PtMn (space group P4/mmm); optB88-vdW (remark: not the ground state); magnetic moment per atom 2.18 μB/atom
Nb2CSi (space group Pmmn), at 8 GPa; r2SCAN; density of states within about 0.2 eV of the Fermi energy 0.496 states/eV per atom
TiO2 (space group Fd-3m), -1.2% biaxial strain in the (001) plane; PBEsol (remark: without LO-TO splitting); highest Γ-point phonon frequency 998 cm^-1; vs experiment: unstrained TiO2 (rutile, P42/mnm): highest zone-centre phonon 826 cm⁻¹ (single crystal, B2g mode)
TaNbAsP (space group Imm2, orthorhombic), (001) plane strained biaxially by +0.75%; vdW-DF; avg. Fermi velocity vF 3.410 10⁵ m/s
LaYAl2O6 (space group R32, rhombohedral), (0001) plane strained biaxially by -1.5%; LAK; mh* (harmonic average over directions) 1.688 m_0; E_strained − E_unstrained 7.927 meV atom⁻¹; average in-plane stress (σxx + σyy)/2 (tensile > 0) -7.688 GPa
K2NaCl3 (space group P-3m1, trigonal), (0001) plane strained biaxially by -2.4%; PBE; strain perpendicular to the (0001) plane 2.063 %
CuPt-ordered InGaSb2, +2% uniaxial deformation along [0001]; r2SCAN; calculated energy band gap 0.00 eV; vs experiment: unstrained Ga0.5In0.5Sb (alloy, F-43m): band gap 0.43 eV
β-sodium disulfide (space group P63/mmc, hexagonal), 4 GPa; GW (G0W0@PBE); calculated min. direct gap 2.971 eV
YScNb2O8 (space group P2), +1.5% biaxial strain in the (001) plane; PBEsol; a-axis length 5.082 angstrom; unit cell dimension b 5.479 angstrom; unit cell dimension c 5.111 angstrom; density 5.241 g/cm³; average nearest-neighbor distance 1.954 angstrom; d_min(Y–first shell) 2.207 angstrom
zirconium disulfide (ZrS2) (space group Pa-3, cubic); HSE06; calculated energy band gap 0.90 eV; vs experiment: ZrS2 (phase not stated): band gap 1.68 eV (indirect)
La2NiSiTe6 (space group P4/mmm, tetragonal), 5 GPa; PBEsol; atomic volume 25.7 Å^3/atom
Hf3ZrO8 (space group P-43m); SevenNet-l3i5 (machine-learned potential); E_form -3.43 eV atom⁻¹
GdYNi2P8 (space group I4/mmm, tetragonal); PBE+U; atomic volume 18.6 Å^3/atom
hafnium titanate (HfTiO4) (space group P-421m, tetragonal), +6.75% shear, axes [100] and [001]; SevenNet-l3i5 (machine-learned potential); E_strained − E_unstrained 16.11 meV atom⁻¹; shearing stress (τ) 6.551 GPa
D022 NbAl3 (space group I4/mmm); PBEsol (remark: without LO-TO splitting); highest Γ-point phonon frequency 360 cm^-1
CuAlF4 (space group Cmmm, orthorhombic), 1 GPa; PBE+D3(BJ); a-axis length 6.824 angstrom; unit cell dimension b 7.302 angstrom; unit cell dimension c 2.855 angstrom; density 3.887 g/cm³; average nearest-neighbor distance 1.872 angstrom; d_min(Cu–first shell) 2.172 angstrom
Ta2CS (space group R-3m), -1.2% biaxial strain in the (10-10) plane; PET-OMAD-S (machine-learned potential); min. optical phonon freq. at Γ (imag. as negative) 143.6 cm^-1
germanium nitride (Ge3N4) (space group I-43d, cubic); PBE; E_form 0.01 eV atom⁻¹; vs experiment: Ge3N4 (phase not stated): formation enthalpy -15.7 kcal/mol (298 K)
W6RhPt (space group P4/mmm, tetragonal); LDA; density of states within about 0.2 eV of the Fermi energy 0.893 states/eV per atom
CoFe (space group Cmmm, orthorhombic); EAM (force field); energy relative to the CuPt-type phase -38.13 meV atom⁻¹
AlB2P2As (space group Imm2, orthorhombic), -3% uniaxial deformation along [010]; PET-OMAD-S (machine-learned potential); E_strained − E_unstrained 8.206 meV atom⁻¹; uniaxial stress (tension positive) -5.898 GPa
Sr2HfTiO6 (space group I4/m); PBE (remark: doubtful); average electron effective mass 0.80 m_0
BaHfO2S (space group P4/mmm, tetragonal); AM05; atomic volume 17.7 Å^3/atom
Al4HfZrC5 (space group R3m, rhombohedral), (0001) plane strained biaxially by -1%; PBEsol; atomic volume 11.6 Å^3/atom
GeSiO4 (space group I-4); MS2; average electron effective mass 0.55 m_0
tritungsten carbide (W3C) (space group Pnma, orthorhombic), (010) plane strained biaxially by -2.4%; MACE-MPA-0 (machine-learned potential); E_strained − E_unstrained 17.89 meV atom⁻¹; average in-plane stress (σxx + σyy)/2 (tensile > 0) -7.977 GPa
Pb2SSe (space group R-3m, rhombohedral), 2 GPa; HSE06@PBE (remark: doubtful: the step to a band edge, which was taken from another method's bands, may not hold here); calculated energy band gap 0.64 eV; vs experiment: PbS0.5Se0.5 (alloy, Fm-3m) at ambient pressure: band gap 0.33 eV (300 K)
ferroelectric sodium nitrite, -1% uniaxial deformation along [010]; PBEsol+D3; calculated energy band gap 2.31 eV; vs experiment: unstrained NaNO2 (Imm2): optical gap 3.14 eV (293.15 K, optical absorption edge)
Li2SbNbO6 (space group R-3, rhombohedral), -2% uniaxial deformation along [11-20]; PBEsol; a-axis length 5.131 angstrom; unit cell dimension c 13.83 angstrom; density 5.187 g/cm³; average nearest-neighbor distance 1.950 angstrom; d_min(Nb–first shell) 1.968 angstrom; longest Nb–X distance (X = first-shell neighbor) 1.980 angstrom
CdSiP2 (space group I-42d); r2SCAN; calculated min. direct gap 1.604 eV; vs experiment: smallest direct gap 2.65 eV (chalcopyrite, 293 K, thermoreflectance)
cesium telluride (Cs2Te) (space group Fdd2, orthorhombic); LDA; atomic volume 49.1 Å^3/atom
PbNi3SnS2 (space group R-3m, rhombohedral); PBE; min. optical phonon freq. at Γ (imag. as negative) 52.90 cm^-1